Calculated properties

At the MACE-MPA-0 (machine-learned potential) level, LiAg2Sn (space group Fm-3m) (on the lattice of LiPd2Sn) shows a bulk modulus K of 138 GPa.
According to PET-OMat-S (machine-learned potential), Ga2AlAsSb2 (space group P3m1) has a bulk modulus K of 50 GPa.
At the PET-OMat-S (machine-learned potential) level, Y3Hf3CoHg2 (space group Amm2) shows a bulk modulus K of 67 GPa.
According to SevenNet-0 (machine-learned potential), TiMoSi (titanium molybdenum silicide) (space group P-62m, No. 189) has a bulk modulus K of 168 GPa.
At the PBE level, iron(II) selenide (space group Fm-3m, No. 225) (remark: not the ground state) shows a bulk modulus K of 65 GPa. As measured, FeSe (tetragonal, P4/nmm) has a bulk modulus of 30 GPa (high-pressure X-ray diffraction).
At the PBEsol level, ordered In0.4Ga0.6N (space group R3m, No. 160) shows a bulk modulus K of 160 GPa.
According to PBEsol, Li4AsH (space group I4_1/a, No. 88) has a bulk modulus K of 29 GPa.
According to LDA, calcium selenogallate (space group I-4, No. 82) has a bulk modulus K of 33 GPa.
At the optB88-vdW level, moncheite (platinum ditelluride) shows a bulk modulus K of 48 GPa.
At the PBE level, K4I3Cl (space group Pm-3m) shows a bulk modulus K of 12 GPa.
According to PET-OMat-S (machine-learned potential), Ni3Pd3GeSi2 (space group Pm, No. 6) has a bulk modulus K of 167 GPa.
According to MACE-MPA-0 (machine-learned potential), Ti3NO3 (space group R-3m, No. 166) has a bulk modulus K of 183 GPa.
At the r2SCAN+rVV10 level, beta-H2NiO2 (starting from the C2/m structure) shows a bulk modulus K of 78 GPa. In the lab, it shows a bulk modulus of 88 GPa.
At the SevenNet-0 (machine-learned potential) level, Sn6C5Ge (space group P3m1) shows a bulk modulus K of 116 GPa.
At the PET-OMat-S (machine-learned potential) level, ordered MgTe0.25Se0.75 (space group P-43m, No. 215) shows a bulk modulus K of 42 GPa.
According to PBE, cubic BiAlO3 has a bulk modulus K of 189 GPa.